Simulation summary

Measurements on Fe3O4 (cubic spinel (above Verwey transition), Fd-3m) at ambient pressure find a highest zone-centre phonon of 670 cm⁻¹ (single crystal, 150 K, polarized Raman scattering). r2SCAN gives magnetite (Fe3O4) (space group Fd-3m) (at 10 GPa) (remark: without LO-TO splitting) a highest optical phonon frequency at Γ of 671 cm^-1.

r2SCAN predicts that BaCaAu4Si4 (space group Cmmm) (remark: without LO-TO splitting) has a highest optical phonon frequency at Γ of 392 cm^-1.

WC predicts that BaMgRh2N2 (space group P4/mmm) (remark: without LO-TO splitting) has a highest optical phonon frequency at Γ of 852 cm^-1.

MACE-MPA-0 (machine-learned potential) predicts that InSnCu4 (space group F-43m) (remark: without LO-TO splitting) has a highest optical phonon frequency at Γ of 245 cm^-1.

PET-OMAD-S+D3(BJ) (machine-learned potential) gives Sn3S5Se (space group P31m) (+1.5% biaxial strain parallel to (0001)) (remark: without LO-TO splitting) a highest optical phonon frequency at Γ of 314 cm^-1.

vdW-DF2 predicts that BaSnTeO6 (space group P-6c2) (remark: without LO-TO splitting) has a highest optical phonon frequency at Γ of 606 cm^-1.

PET-MAD-S 1.6 (machine-learned potential) gives FrKTiCl6 (space group F-43m) (remark: without LO-TO splitting) a highest optical phonon frequency at Γ of 324 cm^-1.

r2SCAN predicts that Rb2CdF2I2 (space group I4/mmm) (-1% biaxial strain parallel to (001)) (remark: without LO-TO splitting) has a highest optical phonon frequency at Γ of 217 cm^-1.

HSE06 predicts that MgCdZn2S4 (space group P-42m) (remark: without LO-TO splitting) has a highest optical phonon frequency at Γ of 352 cm^-1.

PBEsol predicts that YOsGe3 (space group I4mm) (remark: without LO-TO splitting) has a highest optical phonon frequency at Γ of 293 cm^-1.

HSE06 predicts that Si5Ge (space group P3m1) (remark: without LO-TO splitting) has a highest optical phonon frequency at Γ of 516 cm^-1.

HSE06 predicts that MoSi (space group P4/nmm) (remark: without LO-TO splitting) has a highest optical phonon frequency at Γ of 399 cm^-1.

PBEsol gives CsLiSnBr4Cl2 (space group C2) (-3% biaxial strain parallel to (001)) (remark: without LO-TO splitting) a highest optical phonon frequency at Γ of 304 cm^-1.

PBEsol predicts that chalcopyrite BeGeN2 (+1.6% biaxial strain parallel to (100)) (remark: without LO-TO splitting) has a highest optical phonon frequency at Γ of 762 cm^-1.

PBEsol gives GeSiC2 (space group R3m) (at 10 GPa) (remark: without LO-TO splitting) a highest optical phonon frequency at Γ of 974 cm^-1.

HSE06 gives ScInN2 (space group Cm) (remark: without LO-TO splitting) a highest optical phonon frequency at Γ of 622 cm^-1.